DFT results

Task: estimate the PBE0 result for Be<sub>3</sub>HgS<sub>4</sub> (P-43m).
Answer: volume 16.9 Å³/atom

Q: What does LDA give for sodium iron trifluoride (NaFeF<sub>3</sub>) (Cmcm)?
A: The volume is 10.7 Å³/atom.
In experiments on it, the volume is 11.95 Å³/atom (300 K, diffraction).